GdPtAl4Ge2 (space group R-3m, #166); HSE06; cell volume per atom: 19.6 Å³/atom
C6H12AgN2O8 (space group P-1, #2); r2SCAN+D3(BJ); cell volume per atom: 9.1 Å³/atom
PoBiBr (space group P3m1, #156); optB88-vdW; cell volume per atom: 36.7 Å³/atom
scrutinyite (PbO2); LDA (remark: doubtful: it relaxed to a cell whose proportions differ from the given one's by over 8%); cell volume per atom: 13.0 Å³/atom [experiment: volume = 13.49 Å³/atom (diffraction)]